ZrSi<sub>2</sub> in Fddd, No. 70 | PET-OMat-S (machine-learned potential) | volume 16.7 Å³ per atom [experimental value: ZrSi2 (Cmcm): volume = 16.71 Å³/atom (diffraction)]
HfNbB<sub>4</sub> in Pmmm, No. 47 | GGA-PBEsol | volume 9.4 Å³ per atom